Computed values

crystal & symmetry & system & method & remark & result & measured \\
\hline
Ge4SSe2Te & Pm & -1% biaxial strain in the (001) plane & DFT (PBEsol) & - & computed band gap E$_g$ 0.3 eV & - \\
TiSi3O8 & C2/m & - & DFT-LDA & - & hole eff. mass (directional harmonic avg.) 1.439 m_e & - \\
Sr$_2$TiSnO$_6$ & P4/mmm, tetragonal & - & DFT (PBEsol) & - & unit-cell parameter a 5.622 Å; lattice parameter c 3.994 Å; mass per unit volume 5.759 g/cm3; average nearest-neighbor distance 2.130 Å & - \\
MgNiPCl & I$\bar{4}$m2, tetragonal & - & DFT-LDA & - & density of electronic states g(E) within roughly 0.2 eV on either side of the Fermi level 0.713 states/eV per atom & - \\
FeNiO$_2$ & P4/mmm, tetragonal & - & DFT (PBE) & - & volume 10 Å³ per atom & - \\
TaNb2P3 & Cm & -4.5% uniaxial strain along [010] & DFT (PBEsol) & - & volume 15 Å³ per atom & - \\
CdCu3O4 & P3m1 & - & PW91 & - & density of electronic states g(E) within roughly 0.2 eV on either side of the Fermi level 1.050 states/eV per atom; spin polarisation in the vicinity of the Fermi level -4.67 %; maximum site-projected spin moment 0.084 μ_B & - \\
TaVRe & Imma, orthorhombic & - & PET-OMAD-S (machine-learned potential) & - & volume 15 Å³ per atom & - \\
Rb$_3$Ca$_2$Cl$_7$ & I4/mmm, tetragonal & +2% biaxial strain parallel to (110) & DFT (PBEsol) & - & hole eff. mass (directional harmonic avg.) 2.259 m_e; strain energy per atom 2.317 meV per atom; direction-averaged in-plane stress σ$_{ip}$ (positive for tension) 0.644 GPa & - \\
Zn$_2$SnSiO$_6$ & R3, rhombohedral & (0001) biaxial strain, ε$_∥$ = +2.4%, ε$_⊥$ = 0 & DFT (PBEsol) & - & average nearest-neighbor distance 1.897 Å; minimum distance from O to its nearest neighbors 1.801 Å; distance from oxygen to the furthest atom in its first coordination sphere 2.078 Å & - \\
Ga4Se3S & P3m1 & - & PBE+D3(BJ) & without LO-TO splitting & maximum zone-center phonon frequency (no LO-TO splitting) 324 cm^-1 & Ga4Se3S (alloy, P-6m2): highest zone-centre phonon 324.9 cm⁻¹ (300 K, Raman scattering) \\
ZrSSe & Cm, monoclinic & - & PET-OMat-S (machine-learned potential) & - & volume 25 Å³ per atom & - \\